[rVV10] TiPBr (space group No. 187), (0001) biaxial strain, ε = +0.75%: cell parameter a = 3.712 angstrom, length of lattice vector c = 11.95 angstrom, volumetric mass density = 3.698 g/cm³, average nearest-neighbor distance = 2.536 angstrom, shortest Br nearest-neighbour distance = 2.708 angstrom, longest center-to-vertex distance in the Br coordination polyhedron = 2.708 angstrom
[r2SCAN meta-GGA] CuZnH3 (space group Pm-3m): volume per atom = 8.5 Å3/atom
[PET-OMat-S (machine-learned potential)] CrPbO3 (space group No. 221) (remark: not the ground state): Hill-averaged shear modulus GH = 44.59 GPa, VRH Young's modulus = 121.7 GPa, elastic stiffness coefficient c11 = 167.4 GPa, elastic stiffness coefficient c12 = 140.6 GPa, elastic stiffness coefficient c44 = 93.79 GPa, isotropic Poisson ratio (VRH) = 0.364
[DFT (PBE)] eta-AuSn4 (space group Ccce), +1.6% biaxial strain in the (010) plane, other dimensions held (remark: doubtful): total energy per atom referenced to zero strain = 3.942 meV/atom
[DFT (PBE)] spinel manganese thiochromite (remark: not the ground state): cell parameter a = 10.12 angstrom, volumetric mass density = 3.677 g/cm³, average nearest-neighbor distance = 2.395 angstrom; vs experimental value: a = 10.07 Å (spinel)
[HSE06 hybrid DFT] manganese(II) fluoride, 2D sheet: VBM depth below vacuum = 7.82 eV
[DFT (PBEsol)] rhombohedral sodium niobate (space group No. 161) (remark: doubtful): calculated E_gap = 2.86 eV; vs experimental value: NaNbO3 (perovskite, Pbcm): band gap 3.3 eV
[DFT-LDA] Mg2HgSeTe2 (space group No. 156), (0001) biaxial strain, ε = -1.2%: calculated lowest direct bandgap = 0.269 eV
[DFT (PBEsol)] lanthanum yttrium oxide (space group No. 156): lowest q = 0 optical phonon frequency ν_opt (minus sign if imaginary) = 119.6 1/cm
[DFT (PBE)] ordered Zr0.75Ti0.25Se2 (space group No. 38): lowest q = 0 optical phonon frequency ν_opt (minus sign if imaginary) = -60.75 1/cm
[DFT (PBE)] ordered Ga0.5Al1.5O3 (space group No. 146), (0001) biaxial strain, ε = +1.2%: volume per atom = 9.2 Å3/atom
[DFT (PBE)] SnSiGe2 (space group Cm), +2% biaxial strain in the (001) plane: volume per atom = 26.3 Å3/atom
[DFT (PBE)] CoMgO2 (space group No. 31): formation energy per atom = -1.64 eV atom⁻¹
[rev-vdW-DF2] SnSb2S2Te2 (space group R3m), +1.2% biaxial strain in the (0001) plane: total energy per atom referenced to zero strain = 1.847 meV/atom, average of the two in-plane principal stresses (tension taken as positive) = 0.886 GPa
[PET-OMAD-S (machine-learned potential)] ordered In0.25Ga0.25Al0.5Sb (space group No. 25), at p = 2 GPa: volume per atom = 29.1 Å3/atom
[rigid-ion Morse (force field)] ordered Sn0.25Ge0.25Si0.5O2 (space group No. 47): Hill-averaged shear modulus GH = 131.1 GPa, VRH Young's modulus = 340.0 GPa
[r2SCAN meta-GGA] Cu2Cd2N (space group P4/mmm), at 3 GPa: cell parameter a = 3.859 angstrom, length of lattice vector c = 5.054 angstrom, volumetric mass density = 8.073 g/cm³, average nearest-neighbor distance = 2.209 angstrom, shortest Cu nearest-neighbour distance = 1.929 angstrom, longest center-to-vertex distance in the Cu coordination polyhedron = 1.929 angstrom
[MACE-MPA-0 (machine-learned potential)] TaLi2AsO6 (space group No. 148): volume per atom = 10.0 Å3/atom
[DFT-LDA] NiCoIrW (space group No. 47): volume per atom = 12.2 Å3/atom
[DFT (PBEsol)] Ga3PAs2 (space group No. 8), Imm2 ordering: volume per atom = 21.8 Å3/atom
[GW (G₀W₀@PBE)] Ti2PbSrO6 (space group No. 44): calculated lowest direct bandgap = 3.654 eV
[PBE+D3(BJ)] Cd2AsI (space group No. 160) (remark: doubtful): elastic stiffness coefficient c44 = 2.43 GPa, isotropic Poisson ratio (VRH) = 0.392
[SevenNet-l3i5 (machine-learned potential)] NiCo3Si4 (space group No. 146), at p = 12 GPa: volume per atom = 10.4 Å3/atom
[PET-OMat-S (machine-learned potential)] B2 GaIr: formation energy per atom = -0.38 eV atom⁻¹; vs experimental value: formation enthalpy -86.6 kJ/mol (give or take 0.019, by direct synthesis calorimetry)
[HSE06 hybrid DFT] hydrogen (space group No. 139): calculated lowest direct bandgap = 11.24 eV; vs experimental value: H2 (P63/mmc): band gap 14.5 eV (vacuum-ultraviolet absorption)
[DFT (PBEsol)] SnPbS2 (space group No. 166) (remark: without LO-TO splitting): highest Γ-point phonon frequency = 228 1/cm
[r2SCAN meta-GGA] lanthanum niobate (space group No. 115) (remark: doubtful: it includes the strain energy of another functional's geometry): formation energy per atom = -3.11 eV atom⁻¹
[MACE-MPA-0+D3(BJ) (machine-learned potential)] ordered Mg0.6Zn0.4Se (space group No. 139): formation energy per atom = -0.98 eV atom⁻¹
[DFT-LDA] ScGaMgO4 (space group No. 74), same cell size and shape as MgGaAlO4: mh* (harmonic average over directions) = 1.108 m_e
[DFT (PBE)] Ni3Pt3FeV (space group No. 115): calculated E_gap = 0.00 eV
[DFT (PBEsol)] chalcopyrite BeSnAs2 (space group I-42d): volume per atom = 21.9 Å3/atom
[DFT (PBE)] LaYCuO4 (space group Aem2), +2.4% biaxial strain in the (010) plane: calculated E_gap = 0.00 eV